Benchmark for tetragonal SrSi2

### Lattice constant a
| source | value | notes |
|---|---|---|
| GGA-PBE | 4.465 Å | calculated |
| GGA-PBEsol | 4.391 Å | calculated |
| r²SCAN | 4.447 Å | calculated |
| lab | 4.438 Å | - |

### Superconducting temperature
| source | value | notes |
|---|---|---|
| anisotropic Eliashberg theory in PBEsol | 0.2 K | calculated |
| isotropic Eliashberg theory in PBEsol | 0.2 K | calculated |
| lab | 3.1 K | - |

### Lattice constant c
| source | value | notes |
|---|---|---|
| GGA-PBEsol | 13.74 Å | calculated |
| GGA-PBE | 13.83 Å | calculated |
| r²SCAN | 13.82 Å | calculated |
| lab | 13.83 Å | α-ThSi2 type, high-pressure high-temperature synthesised form, X-ray diffraction |
| lab | 13.842 Å | diffraction |

### Formation energy
| source | value | notes |
|---|---|---|
| OFR2 | -0.413 eV/atom | calculated |
| PET-OMAD-S (machine-learned potential) | -0.428 eV/atom | calculated |
| r²SCAN+D3(BJ) | -0.447 eV/atom | calculated |
| r²SCAN | -0.413 eV/atom | calculated |
| PET-OMat-S (machine-learned potential) | -0.366 eV/atom | calculated |
| PET-MAD-S 1.6 (machine-learned potential) | -0.427 eV/atom | calculated |
| MACE-MPA-0 (machine-learned potential) | -0.364 eV/atom | calculated |
| GGA-PBE | -0.367 eV/atom | calculated |
| GGA-PBEsol | -0.434 eV/atom | calculated |
| HSE | -0.337 eV/atom | calculated |
| TM | -0.456 eV/atom | calculated |
| SevenNet-0 (machine-learned potential) | -0.387 eV/atom | calculated |
| optB88-vdW | -0.341 eV/atom | calculated |
| the RPA on formation and cohesion (on PBEsol's orbitals) | -0.36 eV/atom | calculated |
| lab | -120.9 kJ/mol, or -0.4177 eV/atom | formation enthalpy, 298 K, Knudsen effusion mass spectrometry and weight loss |

### Density
| source | value | notes |
|---|---|---|
| GGA-PBEsol | 3.604 g/cm³ | calculated |
| GGA-PBE | 3.465 g/cm³ | calculated |
| r²SCAN | 3.496 g/cm³ | calculated |
| lab | 3.51 g/cm³ | α-ThSi2 type, high-pressure high-temperature synthesised form, X-ray diffraction |

### Volume
| source | value | notes |
|---|---|---|
| SevenNet-0 (machine-learned potential) | 23.2 Å³/atom | calculated |
| HSE | 22.56 Å³/atom | calculated |
| PET-OMat-S (machine-learned potential) | 23.04 Å³/atom | calculated |
| r²SCAN | 22.77 Å³/atom | calculated |
| GGA-PBE | 22.96 Å³/atom | calculated |
| r²SCAN+D3(BJ) | 22.32 Å³/atom | calculated |
| vdW-DF-cx | 22.59 Å³/atom | calculated |
| GGA-PBEsol | 22.06 Å³/atom | calculated |
| optB88-vdW | 22.92 Å³/atom | calculated |
| MACE-MPA-0 (machine-learned potential) | 22.69 Å³/atom | calculated |
| RPBE | 23.82 Å³/atom | calculated |
| PET-MAD-S 1.6 (machine-learned potential) | 23.01 Å³/atom | calculated |
| DFT-LDA | 21.55 Å³/atom | calculated |
| PET-OMAD-S (machine-learned potential) | 22.02 Å³/atom | calculated |
| lab | 22.63 Å³/atom | diffraction |